compound; space group; system; method; remark; result; experimental value
AuCu3-type YIn3; Pm-3m; (111) surface plane, 8.1 Å film; GGA-PBE; doubtful; density of states within about 0.2 eV of the Fermi energy 0.654 states/eV per atom; -
RuIrPtNiAl4; Pmmm; gold replacing platinum (Au_Pt), 1 in 4; GGA-PBEsol; -; substitution energy E_sub 1.56 eV; -
tetragonal WSi2; I4/mmm; (001) surface, 11.7 Å film; GGA-PBEsol; -; work function 4.53 eV; WSi2 (I4/mmm): work function = 4.62 eV
BaFe2Al9; P6/mmm; gold replacing iron (Au_Fe), 25% Au; GGA-PBEsol; -; density of states within about 0.4 eV of the Fermi energy 0.346 states/eV per atom; -
HfSiO4; Cmmm; Ag substituting for Si, 1 in 4; GGA-PBEsol; -; "lattice constant a 6.404 angstrom; b 6.515 angstrom; unit-cell parameter c 3.038 angstrom; average distance from the dopant site to its 6 nearest neighbors 2.125 angstrom; relative change in mean atomic volume 4.585 %"; -
SnGeSe2; Pmc21; sheet, 3 layers; rev-vdW-DF2; -; calculated band gap 0.46 eV; -
chalcopyrite copper indium diselenide; I-42d; (110) surface plane, 4.1 Å film; GGA-PBE; -; ionization potential (IP) 5.32 eV; CuInSe2 (I-42d): ionisation energy = 5.65 eV (single crystal, (011) face, photoelectron spectroscopy)
orthorhombic platinum silicide; -; (100) surface plane, 8.4 Å film; GGA-PBEsol; -; density of states within about 0.2 eV of the Fermi energy 0.342 states/eV per atom; -
GeSb2Se4; R-3m; neutral Se vacancy (next to 3 Ge and 3 Se), 28-atom cell; GGA-PBEsol; -; density of states within about 0.4 eV of the Fermi energy 0.364 states/eV per atom; -
Hf2ZrCN2; P3m1; neutral nitrogen monovacancy (V_N) (next to 6 Hf), 24-atom cell, from the pure elements; GGA-PBE; doubtful: it includes the strain energy of another functional's geometry; E_f 3.50 eV; -
HfO2 (hafnium oxide); P42/nmc; (100) surface plane, 5.4 Å film; MACE-MPA-0 (machine-learned potential); -; surface energy 1.63 J/m²; -
GdTl3; Pm-3m; -; WC; doubtful; "density of states within about 0.2 eV of the Fermi energy 0.797 states/eV per atom; spin polarisation near the Fermi level -42.84 %"; -
tetragonal perovskite barium titanate; -; -; MACE-MPA-0 (machine-learned potential); -; atomic volume 13.4 Å³ per atom; volume = 12.81 Å³/atom (298 K, diffraction)
Si2SnGe; P-4m2; -; PET-OMat-S (machine-learned potential); -; Debye temperature from elastic wave velocities 353.6 K; -
GaAlSb2; P3m1; (11-20) surface, 8.7 Å film; GGA-PBEsol; -; ionization potential (IP) 4.93 eV; -
MnSe (manganese selenide); P63/mmc; (10-10) surface plane, 13.1 Å film; GGA-PBE; "not the ground state; doubtful: it includes the strain energy of another functional's geometry"; surface energy 0.40 J/m²; -
WMoSe2S2; P3m1; -; r2SCAN+D3(BJ); -; atomic volume 19.1 Å³ per atom; -
B2NP; P3m1; -; HSE06@PBE; -; "calculated widest band gap in the vicinity of the Fermi level 1.243 eV; calculated electronic gap between occupied and empty levels 1.243 eV"; -
Rb2CaH4; I4/mmm; -; LDA; -; calculated min. direct gap 2.947 eV; -
Ga2PN; P-4m2; -; GGA-PBEsol; -; "calculated density 4.981 g cm⁻³; mean nearest-neighbour distance 2.099 angstrom; average distance between P and its 4 nearest neighbours 2.283 angstrom; average distance between N and its 4 nearest neighbours 2.038 angstrom"; -
CoAl (cobalt aluminide); -; (001) film, about 12 Å thick (on the ordered crystal's own axes); GGA-PBEsol; -; "lattice constant a 2.724 angstrom; b 8.809 angstrom; mean nearest-neighbour distance 2.445 angstrom; z_max − z_min of the atomic positions 10.18 angstrom"; -
SnSi2O6; C2; -; vdW-DF; -; atomic volume 14.2 Å³ per atom; -
CsCl-type rubidium chloride; -; (110) surface plane, 16.5 Å film; GGA-PBE; -; calculated min. direct gap 4.479 eV; bulk RbCl (NaCl type, Fm-3m): band gap = 8.2 eV
Ba2CaWS6; I4/m; yttrium replacing barium (Y_Ba), 1 in 6; GGA-PBEsol; -; "lattice constant a 6.760 angstrom; unit-cell parameter c 10.35 angstrom; average distance from the dopant site to its 8 nearest neighbors 3.056 angstrom; relative change in mean atomic volume -2.983 %"; -